crystal  space group  case  method  remark  top optical phonon [cm⁻¹]  lab value
BaCaPd2Si2  Pmm2  -  PET-MAD-S 1.6 (machine-learned potential)  without LO-TO splitting  347  -
L10 PdFe  -  -  MACE-MPA-0 (machine-learned potential)  without LO-TO splitting  208  -
GeBiSbTe4  I-4m2  -  SevenNet-0 (machine-learned potential)  without LO-TO splitting  104  -
cubic SnTiBa2O6  Fm-3m  -2.4% equibiaxial strain in (001)  rigid-ion Morse (force field)  without LO-TO splitting  842  -
monoclinic AlGaP2  P2/m  -  DFT-PBEsol  without LO-TO splitting  464  -
tetragonal Au2LaSi2  I4/mmm  -  DFT-PBE  without LO-TO splitting  408  -
rhombohedral GeSi6C6Sn  R3m  -  MACE-MPA-0 (machine-learned potential)  without LO-TO splitting  813  -
wurtzite CuCl  -  -  PBE+D3(BJ)  without LO-TO splitting  273  CuCl (F-43m): highest zone-centre phonon 166 cm⁻¹ (4.2 K, inelastic neutron scattering)
cubic CrLiCsO4  F-43m  +3% equibiaxial strain in (111)  r2SCAN+rVV10  without LO-TO splitting  961  -
monoclinic Ni2Pt2SiGe3  Pm  -  SevenNet-0 (machine-learned potential)  without LO-TO splitting  359  -
trigonal GaInSb2  P3m1  +4.5% [11-20]/[1-100] shear strain  DFT-PBEsol  without LO-TO splitting  205  -
tetragonal Hf2N  P4_2/mnm  +3.6% equibiaxial strain in (001)  DFT (r2SCAN)  without LO-TO splitting  542  -
orthorhombic TiSiO4  F222  -  rigid-ion Morse (force field)  without LO-TO splitting  1058  -
In2GaAlO6  P-6m2  at 9 GPa  SevenNet-l3i5 (machine-learned potential)  without LO-TO splitting  719  -
In5PAs2Sb2  R3m  -  DFT (LDA)  without LO-TO splitting  303  -
hexagonal Pb2KPCl2  P-6m2  at p = 6 GPa  PET-MAD-S 1.6 (machine-learned potential)  without LO-TO splitting  269  -
CdZnSc4O8  F-43m  on the lattice of CdZnIn4O8  DFT-PBEsol  without LO-TO splitting  582  -
orthorhombic TiWGe2  Pmm2  -  PET-MAD-S 1.6 (machine-learned potential)  without LO-TO splitting  326  -
tetragonal BNO4  I-4  -  DFT-PBEsol  without LO-TO splitting  974  -
orthorhombic Ti2N2O  Cmc2_1  -  DFT (r2SCAN)  without LO-TO splitting  879  -
hexagonal HgAg2  P-6m2  -  PET-OMAD-S (machine-learned potential)  without LO-TO splitting  154  -
BaCaPI  Pmm2  -  PET-OMAD-S (machine-learned potential)  without LO-TO splitting  286  -
tetragonal HfTiCN  P4/mmm  -  PET-OMat-S (machine-learned potential)  without LO-TO splitting  610  -
tetragonal Ga3PAs2  I-4m2  -  PBE+D3  without LO-TO splitting  344  -